Simulation summary

When ScPtCuIn [F-43m] is calculated with PBEsol, the density of states N(E) averaged over approximately EF ± 0.2 eV is 0.524 states/eV per atom and the average band velocity magnitude at EF is 5.570 10⁵ m/s. When C6H22Br4N2Sn [P-1] (at 1 GPa) is calculated with r2SCAN+D3(BJ), the longest N–neighbour distance in the first coordination sphere is 1.035 angstrom and the (V − V0)/V0 is -6.345 %. We ran PBEsol on TaMnCu6 [P4/mmm] and found that its density of states N(E) averaged over approximately EF ± 0.2 eV is 0.513 states/eV per atom, its spin polarization ratio near the Fermi energy is -12.44 %, its maximum local spin moment is 3.293 μB and its μ_orb of the most magnetic element is 0.003 μB. When Mg2HfZrN4 [P2/m] is calculated with TASK (remark: doubtful), the conduction-band effective mass is 0.38 m0. We ran PBEsol+DMFT on alpha-iron sesquioxide and found that its largest screened d-shell local moment in the paramagnetic phase is 4.714 μB and its largest instantaneous d-electron local moment is 4.740 μB. When weberite Na2NiCrF7 (under biaxial strain of -1.5% in the (001) plane, other dimensions fixed) is calculated with PBEsol, the computed band gap Eg is 1.13 eV. We ran HSE06 on WSn2S3Te2Se [Cm] (remark: doubtful: it includes the strain energy of another functional's geometry) and found that its formation energy per atom is -0.18 eV atom⁻¹. We ran HSE06 on TaMoCo [I4mm] (remark: doubtful) and found that its formation energy per atom is -0.03 eV atom⁻¹. We ran PET-OMat-S (machine-learned potential) on Ti2TaSn [P42/mmc] (remark: doubtful: the cell is unstable against strain in DFT) and found that its Hill-averaged shear modulus GH is 19.64 GPa, its aggregate Young's modulus Y (VRH) is 56.02 GPa, its elastic constant C11 is 200.2 GPa, its elastic constant C12 is 95.54 GPa, its elastic constant C13 is 77.22 GPa and its elastic constant C33 is 233.6 GPa. When Ca2Pd2Zn [Immm] is calculated with HSE06, the wavenumber of the lowest-lying optical phonon at the Brillouin zone centre (negative if imaginary) is 96.35 cm-1. We ran PET-MAD-S 1.6 (machine-learned potential) on In4AlN4Sb [R3m] (ε_biax = -1% in the (0001) plane) and found that its atomic volume is 17.4 A^3/atom. We ran r2SCAN on Pt5Ga3 [Pbam] (uniaxially strained by -1% along [001]) and found that its computed band gap Eg is 0.00 eV. When Mg4Ge3Se5Te2 [R3m] (ε_biax = -3% in the (0001) plane) is calculated with MACE-MPA-0 (machine-learned potential), the total energy per atom referenced to zero strain is 13.18 meV/atom and the average in-plane normal stress (+ tensile, − compressive) is -3.074 GPa. When TaWS2Se2 [Pm] is calculated with LDA, the density of states N(E) averaged over approximately EF ± 0.4 eV is 0.345 states/eV per atom. We ran LDA on Ge2Sn2S3Te [Cm] (remark: doubtful: it includes the strain energy of another functional's geometry) and found that its formation energy per atom is -0.45 eV atom⁻¹. When Hf2MnCo3 [R-3m] (ε_biax = -1% in the (0001) plane) is calculated with HSE06, the computed band gap Eg is 0.00 eV. When Mg2SnHg2Se5 [R3m] is calculated with OFR2, the density of states N(E) averaged over approximately EF ± 0.2 eV is 0.160 states/eV per atom. When Hf4WSe8Te2 [P3m1] is calculated with r2SCAN+rVV10, the mass per unit volume is 7.814 g cm⁻³, the average nearest-neighbor distance ⟨dNN⟩ is 2.669 angstrom, the lattice parameter along the a axis is 3.720 angstrom, the c-axis lattice parameter is 31.64 angstrom and the mean W-site bond distance (CN = 6) is 2.605 angstrom. When Y2NiZnO6 [C2/m] is calculated with r2SCAN, the harmonic average of the effective mass of holes over crystal directions is 1.107 m0. When TaNbPt [Fmmm] (same cell size and shape as TaNbNi) is calculated with r2SCAN, the average nearest-neighbor distance ⟨dNN⟩ is 2.562 angstrom and the mean Pt-site bond distance (CN = 10) is 2.603 angstrom. When La3RuSn [Pm-3m] is calculated with PET-OMat-S (machine-learned potential), the Hill-averaged shear modulus GH is 19.62 GPa, the aggregate Young's modulus Y (VRH) is 51.98 GPa, the elastic constant C11 is 76.49 GPa, the elastic constant C12 is 35.87 GPa, the elastic constant C44 is 19.18 GPa and the Poisson's ratio (Voigt–Reuss–Hill average) is 0.325. When Zr4PbC2Se [P-6m2] is calculated with r2SCAN+SOC, the density of states N(E) averaged over approximately EF ± 0.2 eV is 0.334 states/eV per atom. When ScMn2Ga5 [I4/mmm] (no spin) is calculated with PBEsol, the atomic volume is 14.5 A^3/atom. When Sn3Pb2Si3 [P3m1] is calculated with r2SCAN, the lattice parameter along the a axis is 4.406 angstrom, the c-axis lattice parameter is 14.52 angstrom, the mass per unit volume is 5.816 g cm⁻³, the average nearest-neighbor distance ⟨dNN⟩ is 2.640 angstrom, the shortest Pb–X distance (X in the first shell) is 2.695 angstrom and the longest Pb–neighbour distance in the first coordination sphere is 2.932 angstrom. We ran r2SCAN on cubic sodium tetraselenoantimonate [I-43m] and found that its atomic volume is 26.1 A^3/atom. Measurements on it find a volume of 26.38 Å³/atom (diffraction). We ran BEEF-vdW on HfSnMo2O10 [P-1] (remark: doubtful: it includes the strain energy of another functional's geometry) and found that its formation energy per atom is -2.24 eV atom⁻¹. When hexagonal Mn3Ge [P63/mmc] (uniaxial [0001] strain of +1.5%, laterally clamped) is calculated with LAK, the computed band gap Eg is 0.00 eV. Measurements on unstrained Mn3Ge (phase not stated) find a band gap of 0 eV (a metal, no gap). We ran PBEsol on Cd5HgS3Te3 [Cm] (ε_biax = -0.8% in the (001) plane) and found that its atomic volume is 29.1 A^3/atom. When SiH3Cl [Cmc21] is calculated with TASK (remark: doubtful), the harmonic average of the effective mass of holes over crystal directions is 2.025 m0. When FeCo2Al4 [I4/mmm] is calculated with PBEsol, the elastic constant C13 is 105.4 GPa, the elastic constant C33 is 252.0 GPa, the elastic constant C44 is 116.4 GPa, the maximum local spin moment is 0.108 μB, the Poisson's ratio (Voigt–Reuss–Hill average) is 0.236 and the longitudinal acoustic velocity (polycrystalline average) is 7.550 km/s. We ran r2SCAN+rVV10 on SnReS4 [C2/m] and found that its mean S-site bond distance (CN = 3) is 2.501 angstrom. When titanium digermanide [I4/mmm] (same cell size and shape as MoGe2) is calculated with LDA, the density of states N(E) averaged over approximately EF ± 0.2 eV is 0.853 states/eV per atom and the average band velocity magnitude at EF is 4.394 10⁵ m/s.